Simulation summary

When Ti₄S₂Se₃Te₃ (#156) is calculated with r2SCAN (remark: doubtful: it includes the strain energy of another functional's geometry), the energy of formation is -1.05 eV per atom.
When hafnium(IV) silicate (#4) is calculated with PBE, the energy of formation is -3.05 eV per atom. In experiments on HfSiO4 (I41/amd), the formation enthalpy is -2050 kJ/mol (powder, 298 K, drop solution calorimetry).
When HgPbSSe (#25) is calculated with PET-MAD-S 1.6 (machine-learned potential), the energy of formation is -0.36 eV per atom.
When Ti₂PbCaO₆ (#25) is calculated with PBEsol, the energy of formation is -2.83 eV per atom.